Computed values

hexagonal SrMg$_3$Pt$_2$ in P6/mmm, no. 191, elements: metals by DFT (r2SCAN) => energy of the cheapest swap of two unlike atoms 0.35 eV
tetragonal W$_5$Pt$_2$ in I4/mmm, no. 139, no spin by DFT (r2SCAN) => formation energy -0.05 eV/atom
monoclinic V$_3$O in C2/m, no. 12 by DFT (PBEsol) => volume 10.9 Å³/atom
orthorhombic AgInTe$_2$ in Pna2$_1$, no. 33 by r²SCAN+rVV10 => formation energy -0.32 eV/atom [experimental value: AgInTe2 (I-42d): formation enthalpy = -115.1 kJ/mol (powder, 298 K, solid-state EMF at 420-489 K)]
monoclinic BaLa$_4$Ce$_4$N$_{10}$ in P2/m, no. 10 by a learned potential, on a structure that the potential relaxed and DFT didn't => volume by a learned potential, on a structure that it relaxed and DFT didn't 18.51 Å³ per atom, formation energy by a learned potential, on a structure that it relaxed and DFT didn't -1.349 eV per atom, energy above rivals by a learned potential, on a structure that it relaxed and DFT didn't 60 meV per atom
Ag15Al8B8Se32Br in P2 by r²SCANh => computed band gap 1.68 eV
AgOsO3 in R-3c by DFT (r2SCAN) => formation energy -0.75 eV/atom
(001)-oriented monoclinic Cs$_7$AsTe$_2$ surface in P2$_1$/m, no. 11 by r²SCAN+rVV10 => semilocal ionisation energy 1.32 eV, semilocal electron affinity 0.72 eV
Y3InSe5 in P2/m by r²SCAN+rVV10 => formation energy -1.84 eV/atom
ZnSi3C2N2 in P-4m2 by DFT (r2SCAN) => density 4.08 g/cm³, energy above competing phases 105 meV/atom, cohesive energy 5.60 eV/atom
orthorhombic KCuZrTeSe$_2$ in Pnma, no. 62 by DFT (r2SCAN) => volume 26.9 Å³/atom
Ag4PbHgZn4(AsO4)6 in C2 by DFT (r2SCAN) => magnetic moment 0.00 μB/atom